Simulation summary

hexagonal AlBaGe [P$\bar{6}$m2]; r²SCAN; calculated E$_{gap}$: 0.00 eV [expt.: band gap = 0 eV (a metal, no gap)]
(Sr$_{0.75}$Ca$_{0.25}$)$_{2}$CuO$_{3}$ [Immm], randomly substituted solid solution; HSE; calculated E$_{gap}$: 3.15 eV
La3MoO6 [R-3]; r2SCAN+U; calculated E$_{gap}$: 2.95 eV
Sr$_{0.938}$Ru$_{0.062}$O [Fm$\bar{3}$m], randomly substituted solid solution; HSE; calculated E$_{gap}$: 3.15 eV
Pb$_{0.756}$Mg$_{0.244}$Se [Fm$\bar{3}$m], randomly substituted solid solution; HSE; calculated E$_{gap}$: 1.42 eV
monoclinic PaGa$_{2}$InBr$_{8}$ [P2/m]; r2SCAN+rVV10; calculated E$_{gap}$: 0.82 eV
monoclinic AgPO$_{3}$ [P2$_{1}$/c]; r²SCAN; calculated E$_{gap}$: 2.46 eV
Zn2MoO4(Se0.7Te0.3O3) [P21], random alloy; HSE; calculated E$_{gap}$: 5.05 eV
defect chalcopyrite Ga$_{2}$MnS$_{4}$; r²SCAN; calculated E$_{gap}$: 2.53 eV [expt.: band gap = 3.75 eV (single crystal, along c, spectroscopic ellipsometry)]
Y$_{0.238}$La$_{0.762}$OF [P4/nmm], randomly substituted solid solution; HSE; calculated E$_{gap}$: 6.30 eV
Ni$_{0.917}$Cu$_{0.083}$Nb$_{2}$O$_{6}$ [Pbcn], randomly substituted solid solution; HSE; calculated E$_{gap}$: 3.50 eV
Sr0.714Ba1.286In2O5 [Ima2, no. 46], disordered solid solution; HSE; calculated E$_{gap}$: 2.26 eV
Cu$_{0.75}$Ag$_{0.25}$GaTe$_{2}$ [I$\bar{4}$2d], randomly substituted solid solution; HSE; calculated E$_{gap}$: 1.32 eV
Zn0.933Mg0.067O [P63mc], random alloy; HSE; calculated E$_{gap}$: 2.68 eV
orthorhombic Au$_{4}$La$_{3}$Ge$_{4}$ [Immm]; r²SCAN; calculated E$_{gap}$: 0.00 eV
InAlP (In fraction 0.369) [F$\bar{4}$3m], randomly substituted solid solution; HSE; calculated E$_{gap}$: 2.30 eV
rhombohedral GaF$_{3}$ [R$\bar{3}$c]; r²SCAN; calculated E$_{gap}$: 6.22 eV [expt.: band gap = 9.8 eV]
triclinic NpHg$_{2}$RbBr$_{8}$ [P$\bar{1}$]; r2SCAN+rVV10; calculated E$_{gap}$: 0.87 eV
Zn2SnO4 [P4122]; r²SCAN; calculated E$_{gap}$: 2.01 eV
PbZrO3 [Pbam]; r²SCAN; calculated E$_{gap}$: 3.27 eV
(Bi$_{0.9375}$As$_{0.0625}$)$_{2}$S$_{3}$ [Pnma], randomly substituted solid solution; HSE; calculated E$_{gap}$: 1.99 eV
Hf$_{0.762}$Pt$_{0.238}$Se$_{2}$ [P$\bar{3}$m1], randomly substituted solid solution; HSE; calculated E$_{gap}$: 1.14 eV
Sr$_{0.75}$Ca$_{0.25}$WO$_{4}$ [I4$_{1}$/a], randomly substituted solid solution; HSE; calculated E$_{gap}$: 5.97 eV
cubic Ta$_{4}$C$_{3}$N [Pm$\bar{3}$m]; r²SCAN; calculated E$_{gap}$: 0.00 eV
CuIn$_{0.75}$B$_{0.25}$S$_{2}$ [I$\bar{4}$2d], randomly substituted solid solution; HSE; calculated E$_{gap}$: 1.60 eV
cubic SnZnRhRu [F$\bar{4}$3m]; r²SCAN; calculated E$_{gap}$: 0.00 eV
θ-Al$_{13}$Fe$_{4}$ [C2/m]; r²SCAN; calculated E$_{gap}$: 0.00 eV
Mo$_{0.65}$Ru$_{0.35}$S$_{2}$ [R3m], randomly substituted solid solution; HSE; calculated E$_{gap}$: 0.59 eV
hexagonal FeTiAs [P$\bar{6}$2m]; r²SCAN; calculated E$_{gap}$: 0.00 eV
Sr$_{0.5}$Ca$_{0.5}$Ta$_{2}$O$_{6}$ [Pnma], randomly substituted solid solution; HSE; calculated E$_{gap}$: 5.01 eV
Cu$_{3}$V$_{1.5}$P$_{0.5}$O$_{8}$ [P$\bar{1}$], randomly substituted solid solution; HSE; calculated E$_{gap}$: 3.33 eV
triclinic NbCuO$_{3}$F [P$\bar{1}$]; r²SCAN; calculated E$_{gap}$: 1.75 eV